DFT results

As substituting for Cu in PtCu3 [Pm-3m] (1 in 24) was studied in HSE06, where its substitutional energy equals -0.65 eV.
Bi at the Sb position (Bi_Sb) in Sn2Zn2P3Sb [C2] (1 in 4) was studied in SOGGA11 (remark: doubtful: it includes the strain energy of another functional's geometry), where its substitutional energy equals 0.24 eV.
Pd2LaMgGe2 [P-3m1] was studied in r²SCAN, where its N(E) within ~0.2 eV of EF equals 0.500 states/eV per atom.
Within r²SCAN+rVV10, a neutral Ni antisite on the W site (Ni_W) in NiRuMoW [Pmmm] (32-atom cell, from the pure elements) is found to have a formation energy E_f of 0.51 eV.
Zn at the As position (Zn_As) in MnY6As2 [P31m] (1 in 6) was studied in MACE-MPA-0 (machine-learned potential), where its substitutional energy equals 2.42 eV.
As measured, Li3NbO4 (C2/m) has a volume of 9.39 Å³/atom (20 K, diffraction). Within HSE06, lithium orthoniobate (Li3NbO4) [I4/mmm] is found to have a volume per atom of 8.9 Å³/atom.
Se at the S position (Se_S) (site 2 of 2) in potassium hydrogen sulfide (KHS) [Pmc2_1] (1 in 8) was studied in evGW0@r²SCAN, where its calculated widest gap in the density of states around EF equals 5.967 eV and its calculated electronic gap between occupied and empty levels equals 5.967 eV.
Within r²SCAN+D3(BJ), Se at the Te position (Se_Te) (next to 1 Sn, 1 Ti and 1 Zr) in SnTiZr2Te8 [P2/m] (1 in 16) is found to have a substitutional energy of -0.60 eV.
Sc5SnSe4 [I4/m] was studied in HSE12, where its calculated band gap Eg equals 0.00 eV.
Zr at the Nb position (Zr_Nb) in NiNb4As [P4/mcc] (1 in 16) was studied in r²SCAN, where its N(E) within ~0.4 eV of EF equals 0.819 states/eV per atom.
Pd5Ir4 [I4/mmm] was studied in r²SCAN, where its mass density equals 16.56 g/cm³, its mean nearest-neighbor separation equals 2.710 Å, its a equals 8.207 Å, its cell length c equals 3.874 Å and its average bond length from Pd to its 12 closest atoms equals 2.741 Å.
A neutral Cu interstitial in Si15C [Cmm2] (32-atom cell, Si-rich) was studied in PBEsol, where its formation energy E_f equals 1.02 eV.
Within r²SCAN+SOC, the (1 1 0) surface plane of InAuZr [F-43m] (6.8 Å film) (remark: doubtful: it includes the strain energy of another functional's geometry) is found to have a surface formation energy of 1.77 J/m^2.
Within r²SCAN+rVV10, As at the S position (As_S) in Mg4SSe3 [Pmn2_1] (1 in 8) is found to have a net spin magnetization integrated over the cell of 1 μB and a maximum site-projected spin moment of 0.424 μB.
The (1 1 0) surface plane of PdPt2Fe3 [P4/mmm] (7.6 Å film) was studied in MS-PBEl, where its magnetization M equals 1.76 Bohr magnetons per atom.
Within HSE06, a neutral O-site vacancy (V_O) (next to 2 Sn) in Sn3CaBa4O12 [Im-3m] (40-atom cell) is found to have a N(E) within ~0.4 eV of EF of 0.563 states/eV per atom.
Tl2MnSnTe4 [I-42m] was studied in HSE06 (remark: not the ground state), where its calculated widest gap in the density of states around EF equals 0.979 eV, its calculated electronic gap between occupied and empty levels equals 0.979 eV and its maximum site-projected spin moment equals 4.650 μB.
The (10-10) surface plane of BiPd2 [P-62m] (13.3 Å film) was studied in r²SCAN, where its surface formation energy equals 0.86 J/m^2.
A (110) slab of Cd2Sr (about 11 Å thick) was studied in r²SCAN, where its calculated band gap Eg equals 0.00 eV.
Within HSE06, NbCrSrBaO6 [F-43m] (remark: not the ground state) is found to have a mass density of 6.151 g/cm³, a mean nearest-neighbor separation of 2.147 Å, an a of 7.953 Å, an average bond length from Ba to its 12 closest atoms of 2.812 Å and an average bond length from Sr to its 12 closest atoms of 2.812 Å.
TiSc8C6 [P1] (far pair) was studied in HSE06, where its N(E) within ~0.4 eV of EF equals 0.527 states/eV per atom.
In3Ir2Sc3 [P-62m] was studied in r²SCAN+D3(BJ)-ATM+SOC, where its calculated band gap Eg equals 0.00 eV.
A neutral As-site vacancy (V_As) (next to 5 Sc and 1 Ti) in TiSc4As5 [I4/m] (40-atom cell, from the pure elements) was studied in MACE-MPA-0 (machine-learned potential), where its formation energy E_f equals 2.77 eV.
Sn4Ag6Ca3Si2 [C2/m] was studied in r²SCAN, where its N(E) within ~0.4 eV of EF equals 0.320 states/eV per atom and its mixing enthalpy with respect to I4/mmm CaAg2Si2 and I4/mmm CaAg2Sn2 equals 17.61 meV per atom.